Simulation summary

Experiment gives unstrained RuSi (P213) a band gap of 0.26 eV (electrical transport). We ran vdW-DF3-opt2 on FeSi-type RuSi (P213, cubic) (+1% uniaxial strain along [110]) and found that its calculated smallest valence-to-conduction band gap at the same k-point is 0.315 eV.

We ran SOGGA on K4AuICl2 (P2/m, monoclinic) (remark: doubtful: it includes the strain energy of another functional's geometry) and found that its E_form is -1.32 eV atom⁻¹.

Measurements on GaTe0.5Se0.5 (alloy, monoclinic, C2/m) find a band gap of 1.8 eV (nanostructure, photoluminescence). When Ga2TeSe (P-6m2) is calculated with GW (G0W0@r2SCAN), the calculated band gap is 1.33 eV.

When IrPd3Cu4 (P4/mmm, tetragonal) is calculated with MACE-MPA-0 (machine-learned potential), the bulk modulus B0 is 149 GPa.

When ZnAu2Al (P4/mmm, tetragonal) is calculated with r2SCAN+SOC, the E_form is -0.27 eV atom⁻¹.

When SiCN2 (Pmn21, orthorhombic) (+3% biaxial strain in the (001) plane) is calculated with GGA-PBEsol, the lowest zone-center optical phonon frequency (negative if imaginary) is 99.96 cm⁻¹, the average high-frequency dielectric constant is 5.717 and the static refractive index n(0) averaged over directions is 2.391.

We ran GGA-PBEsol on LaAuZn2Ge (Imm2) and found that its volume is 19.4 Å3/atom.

When Cs3Au2Br (Immm, orthorhombic) (at 4 GPa) is calculated with GGA-PBEsol, the calculated band gap is 1.14 eV.

When PdSnSb2 (Cmmm) is calculated with r2SCAN-L, the E_form is -0.11 eV atom⁻¹.

We ran GGA-PBEsol on ordered W0.5Mo0.5SiC2 (P3m1, trigonal) and found that its lowest zone-center optical phonon frequency (negative if imaginary) is 71.93 cm⁻¹.

When Ca2CdI5Br (Cm, monoclinic) is calculated with SevenNet-l3i5+D3(BJ) (machine-learned potential), the G_Hill is 6.33 GPa, the Hill Young's modulus EH is 16.56 GPa, the maximum zone-centre phonon frequency ω_max of the modelled cell is 191.6 cm⁻¹, the mixing enthalpy with respect to C2/m Ca2CdI6 and C2/m Ca2CdBr6 is 3.635 meV per atom and the VRH Poisson's ratio is 0.309.

When InGa5As3Sb3 (P3m1, trigonal) (+1.6% biaxial strain in the (0001) plane) is calculated with r2SCAN50, the volume is 26.5 Å3/atom.